Simulation summary

Ti2CN (R-3m), Ti-site Zr, on 1 of 14 sublattice sites
functional: PBE
lattice constant a: 3.053 angstrom
c: 15.01 angstrom
average nearest-neighbor distance at the 6-coordinate dopant site: 2.223 angstrom
relative variation of the volume per atom: 2.204 %

Si5GeN8 (Pm), neutral Si interstitial, 28-atom cell, from the pure elements
functional: r2SCAN
formation enthalpy: 6.63 eV

FeTe2, (010) film, about 9 Å thick, with S for the outermost Te
functional: PBE
calculated energy band gap: 0.00 eV

TiTaGe2Si2 (F222)
functional: LDA
electronic density of states near the Fermi level (within about 0.4 eV): 0.308 states/eV per atom

alpha-KHF2 (I4/mcm), (100) slab, 11.2-Å-thick slab
functional: LDA
E_vac − E_VBM: 8.55 eV

MgCdS2 (P3m1), (11-20) slab, 8.2-Å-thick slab
functional: HSE06
E_vac − E_VBM: 7.01 eV

Ge4SSe3 (Pm)
functional: HSE06@PBE
calculated largest spacing between adjacent energy levels near the Fermi level: 1.494 eV
calculated E_gap (HOMO-LUMO): 1.494 eV
measured: GeS0.25Se0.75 (alloy, Pnma): band gap = 1.27 eV (nanostructure, diffuse reflectance)

Sb4Se3S3 (P2/m)
functional: r²SCAN+rVV10
ω_max(Γ) of the simulation cell: 266.6 cm^-1

Ni3S4 (I41/amd), neutral Ni vacancy (4-fold site), 28-atom cell, Ni-rich
functional: r²SCAN+rVV10
formation enthalpy: 1.53 eV

WO2Br2 (Pmma)
functional: HSE06@PBE
calculated energy band gap: 1.82 eV

Cs2CdClF3 (Immm)
functional: PBE
mass density: 4.278 g/cm³
average nearest-neighbor distance: 2.508 angstrom
lattice constant a: 4.639 angstrom
cell length b: 5.192 angstrom
c: 15.17 angstrom
mean shortest distance from Cl to any other atom: 2.596 angstrom

Cu3Au-type PdAu3, neutral antisite Au on the Pd sublattice, 32-atom supercell, Au-rich conditions
functional: MACE-MPA-0 (machine-learned potential)
formation enthalpy: -0.04 eV

W4S7Se (P3m1), neutral antisite S on the Se sublattice, 48-atom supercell, referenced to the pure elements
functional: MACE-MPA-0+D3(BJ) (machine-learned potential)
formation enthalpy: -0.61 eV

RuP (Pnma), (100) surface, 11.0 Å film
functional: PBE
electronic density of states near the Fermi level (within about 0.2 eV): 0.707 states/eV per atom

AlAsN2O (Cc)
functional: HSE06@PBE
calculated energy band gap: 4.81 eV

In2GaAlSe3S3 (P1)
functional: PBE
mean atomic volume: 22.3 Å^3/atom